Within r2SCAN+D4, scandium oxide bromide (Pmmn) (gap: own, wavelength: 589, thickness: 500) is found to have a Δn(589 nm) of 0.235 and an Abbe number of 20.2.

NaInS2 (R-3m) was studied in DFT (r2SCAN), where its atomic volume equals 21.0 Å^3/atom. Experiment gives NaInS2 (R-3m) a volume of 20.76 Å³/atom (diffraction).

potassium metagallate (Ima2) was studied in DD-r2SCANH with spin-orbit coupling, where its calculated VBM–CBM gap equals 6.60 eV.

bismuth(III) iodide (Cmcm) was studied in r2SCAN+D4, where its smallest separation ΔE_min to the next band for near-edge hole states equals 0.01 eV, its effective hole mass mh* along the direction of smallest mass equals 0.84 m0, its largest principal effective mass of holes equals 2.46 m0 and its energy separation between the highest and second-highest valence bands at the VBM k-point equals 0.20 eV.

Cs3Ga8Pb (I-4m2) was studied in DFT (r2SCAN), where its atomic volume equals 28.7 Å^3/atom.

HgCrF8 (Cmmm) was studied in hybrid DFT (HSE06), where its calculated VBM–CBM gap equals 1.06 eV.

Within DFT (r2SCAN), RhCuAl2 (P4/mmm) is found to have an atomic volume of 13.1 Å^3/atom.

Cu2SiSe3 (Imm2) was studied in hybrid DFT (HSE06), where its calculated VBM–CBM gap equals 0.52 eV.